First-principles data

| compound | symmetry | system | experiment | theory | result |
|---|---|---|---|---|---|
| Rh7Ti | Fm-3m | - | - | DFT (r2SCAN) | length of lattice vector a 7.617 Å; ρ 11.55 g/cm^3; average distance from each atom to its closest neighbor 2.693 Å; shortest center-to-vertex distance in the Ti coordination polyhedron 2.693 Å; longest Ti bond length in the first coordination shell 2.693 Å |
| Co6Fe3WV2 | R3m | - | - | DFT (PBE) | length of lattice vector a 5.046 Å; c 18.64 Å |
| α-SrSiO3 | C2/c | -0.5% biaxial strain in the (010) plane | SrSiO3 (C2/c): a = 12.305, b = 7.129, c = 10.861 Å (single crystal, single-crystal diffraction, on the paper's own axes); unstrained SrSiO3 (monoclinic, C2/c): density 3.65 g/cm³ | DFT (r2SCAN) | length of lattice vector a 12.29 Å; b 7.193 Å; c 10.86 Å; ρ 3.654 g/cm^3; average distance from each atom to its closest neighbor 1.782 Å; shortest center-to-vertex distance in the Si coordination polyhedron 1.592 Å |
| GaScYN3 | Imm2 | 2.5 GPa | - | DFT (r2SCAN) | length of lattice vector a 3.197 Å; b 4.670 Å; c 9.518 Å; ρ 5.739 g/cm^3; average distance from each atom to its closest neighbor 2.194 Å; shortest center-to-vertex distance in the Ga coordination polyhedron 2.122 Å |
| C2H12F6N6Ti | C2/m | - | - | r²SCAN+D3(BJ) | length of lattice vector a 12.84 Å; b 7.343 Å; c 5.962 Å; ρ 1.835 g/cm^3; average distance from each atom to its closest neighbor 1.254 Å; conventional unit cell angle β 114.8 deg |
| C54H58Si2 | P-1 | - | a = 8.984, b = 9.737, c = 13.51 Å (single crystal, 90 K, single-crystal X-ray diffraction, on the paper's own axes) | rVV10 | length of lattice vector a 8.875 Å; b 9.642 Å; c 13.36 Å; ρ 1.220 g/cm^3; average distance from each atom to its closest neighbor 1.159 Å |
| FeLaSe3 | Pnma | ferromagnetic | - | DFT (r2SCAN) | length of lattice vector a 7.600 Å; b 9.610 Å; c 6.520 Å; ρ 6.021 g/cm^3; average distance from each atom to its closest neighbor 2.592 Å |
| ordered Zr0.75Ti0.25Se2 | R-3m | 1 GPa | - | r²SCAN+D3(BJ) | length of lattice vector a 7.428 Å; c 18.52 Å; ρ 5.366 g/cm^3; average distance from each atom to its closest neighbor 2.617 Å; average Se-site bond length (3 nearest neighbors) 2.649 Å |
| BiCu | Pmma | -2% equibiaxial strain in (001) | BiCu (orthorhombic, Co2InTb type, Pmma): a = 5.189, b = 4.231, c = 7.867 Å (100 K, Pmma setting, synchrotron powder XRD, on the paper's own axes) | r²SCAN+D3(BJ) | length of lattice vector a 5.010 Å; b 4.122 Å; c 8.079 Å; ρ 10.85 g/cm^3; average distance from each atom to its closest neighbor 2.624 Å; shortest center-to-vertex distance in the Cu coordination polyhedron 2.492 Å |
| TlCuO2 | P63/mmc | +1.5% biaxial strain in the (0001) plane | - | DFT (r2SCAN) | length of lattice vector a 3.529 Å; c 11.60 Å; ρ 7.963 g/cm^3; average distance from each atom to its closest neighbor 1.936 Å; shortest center-to-vertex distance in the O coordination polyhedron 1.811 Å; longest O bond length in the first coordination shell 1.811 Å |
| CrTiHf2N4 | Imma | - | - | DFT (r2SCAN) | length of lattice vector a 6.152 Å; b 6.200 Å; c 8.749 Å; ρ 10.21 g/cm^3; average distance from each atom to its closest neighbor 2.164 Å |
| Pt3PdSi4 | Pm | - | - | DFT (r2SCAN) | length of lattice vector a 5.595 Å; b 3.588 Å; c 5.977 Å; ρ 11.13 g/cm^3; average distance from each atom to its closest neighbor 2.419 Å |
| BaLa2Mn2O7 | Cmcm | - | - | PBE+U | length of lattice vector a 20.83 Å; b 5.666 Å; c 5.625 Å |
| InIrSr2O6 | C2/m | -0.75% equibiaxial strain in (001) | - | DFT (r2SCAN) | length of lattice vector a 9.774 Å; b 5.625 Å; c 5.813 Å; ρ 7.318 g/cm^3; average distance from each atom to its closest neighbor 2.094 Å; shortest center-to-vertex distance in the In coordination polyhedron 2.133 Å |
| LaSiTe3 | P-31m | - | - | r²SCAN+D3(BJ) | length of lattice vector a 7.571 Å; c 7.355 Å; ρ 5.000 g/cm^3; average distance from each atom to its closest neighbor 2.628 Å |
| Cr2VTiN4 | Pmmm | - | - | DFT (r2SCAN) | length of lattice vector a 2.961 Å; b 4.198 Å; c 5.929 Å; ρ 5.832 g/cm^3; average distance from each atom to its closest neighbor 2.091 Å; shortest center-to-vertex distance in the N coordination polyhedron 2.083 Å |